First-principles data

We ran spin-polarised G0W0 from r²SCAN (with PBEsol+U's spin-orbit coupling added) on Mn5O8 [C2/m, monoclinic] (start: r²SCAN) and found that its G0W0 quasiparticle band gap including spin-orbit coupling (r2SCAN starting point) is 1.68 eV, its exchange splitting of the conduction band edge from G0W0 on top of r2SCAN including spin-orbit coupling is 0.00 eV and its spin-orbit-corrected offset of the lowest empty d level above E_C in single-shot GW starting from r2SCAN is 0.00 eV.
We ran r²SCAN on TaRu3 [Pm-3m, cubic] and found that its mass per unit volume is 13.85 g/cm^3, its formation energy ΔE_cp relative to the most competing phases is 65 meV/atom, its cohesive energy E_c is 6.91 eV/atom and its DOS(E_F) is 1.02 per eV per atom.
When LaSb3O9 [Cmcm, orthorhombic] is calculated with BSE on r²SCAN, the O K-edge XLD is 2.48 Mb and the energy of the first O K-edge peak below the conduction band minimum (BSE) is -0.2 eV.
We ran r²SCAN on Ti5Ge3 [P63/mcm, hexagonal] and found that its formation energy from the elements is -0.75 eV/atom. As measured, it has a formation enthalpy of -558.4 kJ/mol (powder, 298 K, Knudsen effusion mass spectrometry).